DFT results

As measured, unstrained CuI (P63mc) has a volume of 28.51 Å³/atom (diffraction).
Q: What does GFN1-xTB (tight binding) give for wurtzite copper iodide (P6₃mc, #186) (uniaxial [0001] strain of -0.8%)?
A: The cell volume per atom is 30 Å^3/atom.

Q: What does SevenNet-l3i5 (machine-learned potential) give for monoclinic Cr₃WMo₂N₆ (Cm, #8) (uniaxial [010] strain of -1%)?
A: The cell volume per atom is 9 Å^3/atom.

In experiments on ZrSiO4 (I41/amd), the volume is 10.99 Å³/atom (diffraction).
Q: What does PBEsol give for orthorhombic zirconium silicate (Cmc2₁, #36)?
A: The cell volume per atom is 23 Å^3/atom.

Q: What does r2SCAN give for trigonal ZrMo₃N₄ (P3̄m1, #164)?
A: The cell volume per atom is 10 Å^3/atom.

Measurements on SnSe (Fm-3m) find a volume of 27.27 Å³/atom (diffraction).
Q: What does CHGNet 0.3.0 (machine-learned potential) give for rock-salt SnSe (Fm-3m)?
A: The cell volume per atom is 28 Å^3/atom.

Measurements on unstrained CuInO2 (R-3m) find a volume of 13.60 Å³/atom (diffraction).
Q: What does PET-OMat-S (machine-learned potential) give for delafossite copper indium oxide ((101̄0) biaxial strain, ε = -1%)?
A: The cell volume per atom is 14 Å^3/atom.

In the lab, unstrained Y2Si2O7 (C2/m) shows a volume of 12.91 Å³/atom (100 K, diffraction).
Task: estimate the r2SCAN result for β-Y2Si2O7 (C2/m) (+3% uniaxial strain along [001]).
Answer: cell volume per atom 13 Å^3/atom

Q: What does SevenNet-0+D3(BJ) (machine-learned potential) give for ScCu2AlO4 (C2/m)?
A: The cell volume per atom is 11 Å^3/atom.

Q: What does LDA give for HgSnSTe (P4/mmm)?
A: The cell volume per atom is 25 Å^3/atom.

Q: What does PBE give for YMn6Sn6 (P6/mmm)?
A: The cell volume per atom is 18 Å^3/atom.

Q: What does r2SCAN+D3(BJ) give for trigonal ZrSnS₃Se (P3m1, #156)?
A: The cell volume per atom is 24 Å^3/atom.

Task: estimate the PBEsol result for monoclinic W₃MoO₁₂ (Cm, #8).
Answer: cell volume per atom 14 Å^3/atom